First-principles data

## Rb8Co3O8 in C2/m
r2SCAN+U results
magnetic moment: 0.58 μB per atom

## Al5PtV6 in Immm, No. 71
r²SCAN results
magnetic moment: 0.00 μB per atom

## InHg2F8 in C2/m, No. 12
r2SCAN+rVV10 results
magnetic moment: 0.09 μB per atom

## Np3TlCs4O12 in Im-3m, No. 229
r²SCAN results
magnetic moment: 0.00 μB per atom

## NiRb2Br4Cl2 in I4/mmm, No. 139
r2SCAN+U+rVV10 results
magnetic moment: 0.03 μB per atom

## lithiomarsturite (LiCa2Mn2Si5O15H)
r2SCAN+U results
magnetic moment: 0.00 μB per atom

## NpRh3K3S8 in R-3m, No. 166
r²SCAN results
magnetic moment: 0.00 μB per atom

## VS2O8 in P1, No. 1
r2SCAN+U results
magnetic moment: 0.09 μB per atom

## FeCuPb2Sr2O6 in Pmc21, No. 26
r2SCAN+U results
magnetic moment: 0.00 μB per atom

## NiFeScSi2 in I-4m2, No. 119
r²SCAN results
magnetic moment: 0.00 μB per atom

## GaTi4SbN2 in P-6m2, No. 187
r²SCAN results
magnetic moment: 0.06 μB per atom

## NbCoBaO5 in C2/c, No. 15
r2SCAN+U results
magnetic moment: 0.00 μB per atom

## Li4Ca3Cr2N6 in C2/m
r²SCAN results
magnetic moment: 0.00 μB per atom

## VTi5 in Amm2, No. 38
r²SCAN results
magnetic moment: 0.00 μB per atom

## ordered Ni3Ga0.2Al0.8 in P4/mmm, No. 123
r²SCAN results
magnetic moment: 0.23 μB per atom

## FeCuFrF6 in P1, No. 1
r2SCAN+U results
magnetic moment: 0.00 μB per atom

## MnTi3Sb2(PO4)6 in P1
r2SCAN+U results
magnetic moment: 0.08 μB per atom

## RbVS2O8 in P-3, No. 147
r2SCAN+U results
magnetic moment: 0.17 μB per atom

## UNp4S10 in I4/m
r²SCAN results
magnetic moment: 0.93 μB per atom

## D019 SnFe3 in P63/mmc, No. 194
r²SCAN results
magnetic moment: 2.00 μB per atom
experiment: saturation moment per atom 1.7 μB (single crystal, 2 K, SQUID magnetometry)

## Ga2Ir4MnCr in P4/mmm, No. 123
r²SCAN results
magnetic moment: 0.75 μB per atom

## TlVSbCl6 in P312
r2SCAN+U+rVV10 results
magnetic moment: 0.00 μB per atom

## Cu3GeF8 in C222, No. 21
r2SCAN+U results
magnetic moment: 0.08 μB per atom

## InV8Nb3 in P3m1, No. 156
r²SCAN results
magnetic moment: 0.00 μB per atom

## Eu2O2Br in C2/m, No. 12
r²SCAN results
magnetic moment: 2.60 μB per atom

## Rb2SrUSe4 in P2/m
r2SCAN+rVV10 results
magnetic moment: 0.25 μB per atom

## (O2)Zn2F6 in P2/c
r2SCAN+rVV10 results
magnetic moment: 0.00 μB per atom

## CoFeNaAs2 in I-4m2, No. 119
r²SCAN results
magnetic moment: 0.00 μB per atom

## Ag2MgNpS4 in P2/m
r²SCAN results
magnetic moment: 0.00 μB per atom

## Al10Mn2Ca in Cmcm, No. 63
r²SCAN results
magnetic moment: 0.00 μB per atom

## Zr6TiRh5 in Immm
r²SCAN results
magnetic moment: 0.22 μB per atom

## Ga4AuS7 in Pmn21, No. 31
r2SCAN+rVV10 results
magnetic moment: 0.00 μB per atom